First-principles data

Formula, Space group, System, Functional, Remark, Result, lab value
ordered Ge1.5Si1.5N4, R3, "gallium at the silicon position, 1/6 substitution", hybrid DFT (HSE06), -, calculated widest gap near the Fermi level 3.495 eV; calculated gap between filled and empty levels 0.000 eV; net spin moment of the cell 1 μB; largest spin moment on one atom 0.174 μB, -
WMoS2Se2, P-6m2, "neutral Se vacancy, 24-atom cell", rev-vdW-DF2, -, calculated widest gap near the Fermi level 0.366 eV; calculated gap between filled and empty levels 0.366 eV, "WMoS2Se2 (alloy, P63/mmc): optical gap = 1.74 eV (nanostructure, UV-Vis absorbance)"
HfSnO4, Cmmm, "neutral Hf-on-Sn antisite, 24-atom cell", SCAN, -, calculated widest gap near the Fermi level 3.129 eV; calculated gap between filled and empty levels 3.129 eV, -
α-MoCl3, C2/m, "S substituting for Cl (site 1 of 2), 1 in 24", r²SCAN+rVV10, -, calculated widest gap near the Fermi level 0.944 eV; calculated gap between filled and empty levels 0.944 eV, -
ordered AlP0.375As0.625, Pm, "neutral aluminum-on-arsenic antisite (site 3 of 5), 32-atom supercell", SCAN, -, calculated widest gap near the Fermi level 0.233 eV; calculated gap between filled and empty levels 0.000 eV, -
Cd5ZnS3Se3, P3m1, "chlorine at the sulfur position (next to 4 Cd), 1/9 substitution", DFT (PBE), -, calculated widest gap near the Fermi level 0.523 eV; calculated gap between filled and empty levels 0.000 eV, -
ordered Mg0.5Zn0.5O, P3m1, "neutral zinc-site vacancy (site 3 of 3), 36-atom supercell", vdW-DF-cx, -, calculated widest gap near the Fermi level 1.710 eV; calculated gap between filled and empty levels 0.000 eV, "Mg0.5Zn0.5O (alloy, P63mc): band gap = 4.5 eV (film)"
ordered WS1.75Se0.25, P3m1, "arsenic at the sulfur position (site 7 of 7), 1/21 substitution", rev-vdW-DF2, -, calculated widest gap near the Fermi level 0.642 eV; calculated gap between filled and empty levels 0.000 eV, -
Sc3InAlN5, Imm2, "neutral Sc vacancy (site 1 of 3), 30-atom cell", DFT (PBEsol), -, calculated widest gap near the Fermi level 1.464 eV; calculated gap between filled and empty levels 0.000 eV, -
GeSiO4, P21, "Ga substituting for Si, 1 in 4", SCAN, -, calculated widest gap near the Fermi level 4.180 eV; calculated gap between filled and empty levels 0.052 eV, -
ordered Sc0.2In0.6Al0.2N, R3m, "carbon at the nitrogen position (site 5 of 5), 1/15 substitution", r²SCAN+rVV10, doubtful, calculated widest gap near the Fermi level 0.357 eV, -
HfO2, P4_2/nmc, "silicon at the hafnium position, biaxial ε∥ = +3% on (001), 6.25% Si", PBE0@PBE, -, calculated widest gap near the Fermi level 6.959 eV; calculated gap between filled and empty levels 6.959 eV, undoped HfO2 (phase not stated): band gap = 5.9 eV